PBEsol predicts that CdSiN2 in #160 (with the lattice vectors of ZnSiN2) (remark: without LO-TO splitting) has an ω_max(Γ) of 1216 cm⁻¹.
PBE gives VTi2ZrSi4 in #25 (remark: without LO-TO splitting) an ω_max(Γ) of 409 cm⁻¹.
PET-MAD-S 1.6 (machine-learned potential) gives GeSi5 in #119 (under biaxial strain of -1.5% in the (110) plane, other dimensions fixed) (remark: without LO-TO splitting) an ω_max(Γ) of 517 cm⁻¹.
PET-MAD-S 1.6 (machine-learned potential) predicts that ordered Sn0.5Ge0.5Se in #166 (remark: without LO-TO splitting) has an ω_max(Γ) of 163 cm⁻¹.
PBEsol predicts that SnGeTe2 in Pm (remark: without LO-TO splitting) has an ω_max(Γ) of 123 cm⁻¹.
r2SCAN predicts that LiCa3MgB3N6 in R-3m (+3.6% biaxial strain in the (0001) plane, other dimensions held) (remark: without LO-TO splitting) has an ω_max(Γ) of 1736 cm⁻¹.
MACE-MPA-0 (machine-learned potential) gives VNiAs2 in #31 (remark: without LO-TO splitting) an ω_max(Γ) of 243 cm⁻¹.
r2SCAN predicts that Sr4As2O in #139 (remark: without LO-TO splitting) has an ω_max(Γ) of 363 cm⁻¹.
PBE predicts that InSc2N3 in #139 (-2.25% [001] uniaxial strain, lateral dimensions fixed) (remark: without LO-TO splitting) has an ω_max(Γ) of 591 cm⁻¹.
PBE gives tungstia (WO3) in #63 (-3% [100] uniaxial strain, lateral dimensions fixed) (remark: without LO-TO splitting) an ω_max(Γ) of 987 cm⁻¹.
LDA gives Ga4P3As in P-4m2 (-2.4% biaxial strain in the (001) plane) (remark: without LO-TO splitting) an ω_max(Γ) of 394 cm⁻¹.
PBEsol gives MgGeNP in P3m1 (remark: without LO-TO splitting) an ω_max(Γ) of 703 cm⁻¹.
PET-OMat-S (machine-learned potential) gives Pt4Pd2GeSi2 in Immm (remark: without LO-TO splitting) an ω_max(Γ) of 390 cm⁻¹.
r2SCAN predicts that rock salt hafnium(III) nitride in #225 (remark: without LO-TO splitting) has an ω_max(Γ) of 500 cm⁻¹.
PBE predicts that ordered Mg0.75Hg0.25O in #65 (under biaxial strain of -2.25% in the (100) plane, other dimensions fixed) (remark: without LO-TO splitting) has an ω_max(Γ) of 584 cm⁻¹.
PBEsol predicts that L12 Cu3Au in Pm-3m (remark: without LO-TO splitting) has an ω_max(Γ) of 225 cm⁻¹.
SevenNet-l3i5 (machine-learned potential) predicts that Co4MoTa in #216 (remark: without LO-TO splitting) has an ω_max(Γ) of 359 cm⁻¹.
PBEsol predicts that SrMgSe2 in R-3m (-1.5% biaxial strain in the (0001) plane) (remark: without LO-TO splitting) has an ω_max(Γ) of 260 cm⁻¹.
MACE-MPA-0 (machine-learned potential) gives otavite (cadmium(II) carbonate) in #167 (remark: without LO-TO splitting) an ω_max(Γ) of 1350 cm⁻¹. Measurements on it find a highest zone-centre phonon of 1393 cm⁻¹ (powder, Raman at ambient conditions).
PBE predicts that zirconium(IV) oxide (ZrO2) in #137 (+2% (001) biaxial strain) (remark: without LO-TO splitting) has an ω_max(Γ) of 602 cm⁻¹. When unstrained ZrO2 (tetragonal, P42/nmc) is measured, the highest zone-centre phonon is 648 cm⁻¹ (powder, Raman spectroscopy).
LDA gives tin(II) oxide (SnO) in #31 (-1.2% (010) biaxial strain) (remark: without LO-TO splitting) an ω_max(Γ) of 471 cm⁻¹.
CHGNet 0.3.0+D3(BJ) (machine-learned potential) predicts that InS in C2/m (+2% biaxial strain in the (010) plane) (remark: doubtful: it relaxed to a cell whose proportions differ from the given one's by over 8%; without LO-TO splitting) has an ω_max(Γ) of 171 cm⁻¹. In the lab, unstrained InS (Pnnm) shows a highest zone-centre phonon of 317.6 cm⁻¹ (single crystal, 300 K, Raman scattering).
MACE-MPA-0 (machine-learned potential) gives Sr2LaBiO6 in P4/mmm (remark: without LO-TO splitting) an ω_max(Γ) of 573 cm⁻¹.
PBEsol predicts that Y2MgO4 in #139 (remark: without LO-TO splitting) has an ω_max(Γ) of 862 cm⁻¹.
PBEsol predicts that AlInPAs in #25 (strained +3% in shear between [100] and [001]) (remark: without LO-TO splitting) has an ω_max(Γ) of 400 cm⁻¹.
SevenNet-l3i5 (machine-learned potential) predicts that Ga4PAsSb2 in #6 (remark: without LO-TO splitting) has an ω_max(Γ) of 322 cm⁻¹.
rVV10 gives 3R-MoSe2 in R3m (remark: without LO-TO splitting) an ω_max(Γ) of 327 cm⁻¹. When MoSe2 (bilayer, P63/mmc) is measured, the highest zone-centre phonon is 354 cm⁻¹ (few layers, 2 layers, 4 K, near-resonant Raman).
PBE gives Ag3Sb in #221 (remark: without LO-TO splitting) an ω_max(Γ) of 128 cm⁻¹.
PBEsol predicts that wurtzite cadmium monosulfide in #186 (under biaxial strain of +2.4% in the (11-20) plane, other dimensions fixed) (remark: without LO-TO splitting) has an ω_max(Γ) of 275 cm⁻¹. As measured, CdS (F-43m) has a highest zone-centre phonon of 246 cm⁻¹ (film, 4.1 nm, 100 K, in situ resonant Raman).
MACE-MPA-0 (machine-learned potential) predicts that ordered Mg0.5Zn0.5O in #160 (remark: without LO-TO splitting) has an ω_max(Γ) of 516 cm⁻¹.
optB88-vdW predicts that WSeTe in P63mc (remark: without LO-TO splitting) has an ω_max(Γ) of 268 cm⁻¹.
PBEsol predicts that rutile tin(IV) oxide in #136 (remark: without LO-TO splitting) has an ω_max(Γ) of 733 cm⁻¹. In the lab, SnO2 (P42/mnm) shows a highest zone-centre phonon of 782 cm⁻¹ (rutile, single crystal, B2g, Raman active).